Q: What does DFT (PBEsol) give for Mn$_3$Co$_3$Ni$_2$ in Immm (remark: without LO-TO splitting)?
A: The highest zone-center phonon is 319 cm⁻¹.

Task: estimate the r2SCAN meta-GGA result for CsMg4SbP2 in P4/mmm.
Answer: formation energy -0.71 eV per atom

Q: What does HSE06 hybrid DFT give for Pt$_2$NiCo$_3$ in C2/m?
A: The theoretical band gap is 0.00 eV.

Q: What does HSE12s give for TbPtC$_2$ in Amm2 (+1% uniaxial strain along [100])?
A: The density of states within about 0.2 eV of the Fermi level is 0.211 states/eV per atom, the spin polarisation near the Fermi level is 21.89 % and the largest spin moment on one atom is 6.051 μB.

Task: estimate the r2SCAN meta-GGA result for Mn$_2$Fe$_3$Sn$_3$ in Pmmm.
Answer: density 8.061 g/cm³, mean distance to the nearest neighbour 2.750 Å, lattice constant a 3.975 Å, lattice constant b 3.994 Å, lattice constant c 8.221 Å and mean distance from the Sn site to its 12 nearest neighbours 2.878 Å

Task: estimate the SevenNet-l3i5 (machine-learned potential) result for GdCoC$_2$ in Cc.
Answer: shear modulus (Hill average) 62.74 GPa, Young's modulus (Hill average) 166.0 GPa, Poisson's ratio (Hill average) 0.323, longitudinal speed of sound in a polycrystal 5.472 km/s, transverse speed of sound in a polycrystal 2.797 km/s and elastic Debye temperature 402.7 K

Q: What does DFT (PBEsol) give for Ag2SiO3 in P212121 (+0.8% uniaxial strain along [010])?
A: The electron effective mass is 0.57 electron masses.

Q: What does DFT (PBEsol) give for Mg$_7$Zn in P$\bar{6}$m2 (+0.5% uniaxial strain along [1-100]) (remark: doubtful)?
A: The density of states within about 0.2 eV of the Fermi level is 0.329 states/eV per atom.

When unstrained NbPd3 (I4/mmm) is measured, a = 3.87, c = 7.96 Å (diffraction).
Q: What does r2SCAN meta-GGA give for alpha-NbPd$_3$ (+1.2% biaxial strain in the (001) plane)?
A: The lattice constant a is 3.952 Å, the lattice constant c is 7.924 Å, the density is 11.06 g/cm³, the mean distance to the nearest neighbour is 2.794 Å, the shortest distance from Nb to its first shell of neighbours is 2.794 Å and the longest distance from Nb to its first shell of neighbours is 2.798 Å.

Q: What does vdW-DF-cx give for Fe2MnPd in Fm-3m (at 15 GPa)?
A: The magnetic moment is 1.72 μB per atom.

Task: estimate the PBEsol+U result for CaGaF5 in Immm.
Answer: electron effective mass 0.58 electron masses

Task: estimate the BEEF-vdW result for Mg$_3$HgZn$_4$Se$_8$ in P3m1 (-2% biaxial strain in the (0001) plane).
Answer: energy relative to the unstrained cell 6.213 meV/atom and mean in-plane stress, positive in tension -1.915 GPa

Task: estimate the DFT (PBEsol) result for Sr$_3$SnH$_2$ in Cmcm.
Answer: shear modulus (Hill average) 19.35 GPa, Young's modulus (Hill average) 47.77 GPa, Poisson's ratio (Hill average) 0.234, longitudinal speed of sound in a polycrystal 3.703 km/s, transverse speed of sound in a polycrystal 2.181 km/s and elastic Debye temperature 242.6 K

Q: What does r2SCAN+D3(BJ) give for C18H12Br4 in P-1 (remark: without LO-TO splitting)?
A: The highest zone-center phonon is 3213 cm⁻¹.

Task: estimate the SOGGA result for MnIrCoSn in F$\bar{4}$3m.
Answer: volume 14.1 Å³ per atom

Q: What does GAM give for Ti$_3$Pd$_4$ in I4/mmm?
A: The density of states within about 0.2 eV of the Fermi level is 0.948 states/eV per atom.